Simulation summary

PbSi9 (space group I-4m2) / MACE-MPA-0 (machine-learned potential) / volume 22 Å³/atom
Al (space group Fm-3m) / CHGNet 0.3.0 (machine-learned potential) / volume 17 Å³/atom; vs experimental value: volume 16.60 Å³/atom (diffraction)
4H-SiC (space group P63mc), (0001) in-plane biaxial strain of -0.75% / Vashishta (force field) / volume 10 Å³/atom; vs experimental value: unstrained SiC (R3m): volume 10.33 Å³/atom (diffraction)
T′-La2CuO4 (space group I4/mmm), uniaxial strain ∥ [100]: +1.5% / PBE+D3 / volume 15 Å³/atom; vs experimental value: unstrained La2CuO4 (Cmce): volume 13.58 Å³/atom (diffraction)
InGa5Sc2N8 (space group P-42m), uniaxial strain ∥ [001]: -1% / GFN1-xTB (tight binding) / volume 12 Å³/atom
Ti2VCN2 (space group P-3m1) / PET-MAD-S 1.6 (machine-learned potential) / volume 9 Å³/atom
Sr2ZrHfO6 (space group Amm2), relaxed from orthorhombic Amm2 / MACE-MPA-0 (machine-learned potential) / volume 15 Å³/atom
Sr2RhO4 (space group I4/mmm), pressure: 6 GPa / SevenNet-0 (machine-learned potential) / volume 14 Å³/atom
Cr3Si-type Nb3Sb, uniaxial strain ∥ [110]: -1% / DFT (PBE) / volume 18 Å³/atom; vs experimental value: unstrained Nb3Sb (Pm-3n): volume 18.24 Å³/atom (diffraction)
TaNbO5 (space group Pmn21), -1.5% biaxial strain in the (001) plane / SevenNet-0 (machine-learned potential) / volume 14 Å³/atom
Ge11C (space group P3m1) / DFT-LDA / volume 21 Å³/atom
1T-HfSe2 (space group P-3m1) / rev-vdW-DF2 / volume 25 Å³/atom
hexagonal WN (space group P-6m2) / DFT-LDA / volume 10 Å³/atom; vs experimental value: volume 10.23 Å³/atom (diffraction)
ZrTi2FeNi2 (space group P21/m), +2% biaxial strain in the (001) plane / DFT (PBEsol) / volume 14 Å³/atom
A7 Sb / PET-OMat-S (machine-learned potential) / volume 32 Å³/atom; vs experimental value: volume 30.20 Å³/atom (diffraction)
LaYO3 (space group P3m1), at 2.5 GPa / PET-OMat-S (machine-learned potential) / volume 15 Å³/atom
Sn5SiGe6 (space group P3m1), (11-20) in-plane biaxial strain of -1% / MS2 / volume 27 Å³/atom
TaNbW2O8 (space group Cmm2), (010) in-plane biaxial strain of -2% / DFT (PBEsol) / volume 11 Å³/atom
HfGeSi4O12 (space group C2) / PET-OMAD-S+D3(BJ) (machine-learned potential) / volume 13 Å³/atom
ScP2S4Br (space group P4/mmm) / DFT (PBEsol) / volume 23 Å³/atom
Sn3Sb4 (space group P63/m) / MACE-MPA-0 (machine-learned potential) / volume 29 Å³/atom
PdSe2 (space group Pbca) / rev-vdW-DF2 (remark: doubtful: the cell's symmetry or starting geometry may have kept it from a lower structure) / volume 20 Å³/atom; vs experimental value: volume 21.20 Å³/atom (diffraction)
Al8P2As3Sb3 (space group P3m1), uniaxial strain ∥ [0001]: -2.4% / PET-MAD-S 1.6 (machine-learned potential) / volume 24 Å³/atom
Fe3Ni2 (space group C2/m), (100) in-plane biaxial strain of -1.2% / EAM (force field) / volume 11 Å³/atom
rock-salt LuS (space group Fm-3m) / revPBE / volume 20 Å³/atom; vs experimental value: volume 18.82 Å³/atom (diffraction)
In4AsN3 (space group P-43m), uniaxial strain ∥ [001]: -1.5% / CHGNet 0.3.0 (machine-learned potential) / volume 19 Å³/atom
Ti4Si3Ge (space group P2/m), uniaxial strain ∥ [001]: -1.6% / DFT (PBEsol) / volume 15 Å³/atom
BiAl3O6 (space group R3) / SevenNet-0 (machine-learned potential) / volume 10 Å³/atom
In2SbCl (space group R-3m) / DFT (PBE) / volume 31 Å³/atom
Na4TiP2O9 (space group Cmme) / PET-OMAD-S (machine-learned potential) / volume 13 Å³/atom
pre-perovskite PbTiO3, (001) in-plane biaxial strain of -0.75% / PET-MAD-S 1.6 (machine-learned potential) / volume 15 Å³/atom; vs experimental value: unstrained PbTiO3 (I4/m): volume 14.65 Å³/atom (293 K, diffraction)
trigonal Te (space group P3121), +1% biaxial strain in the (0001) plane / PET-MAD-S 1.6 (machine-learned potential) / volume 37 Å³/atom; vs experimental value: unstrained Te (P3221): volume 33.77 Å³/atom (diffraction)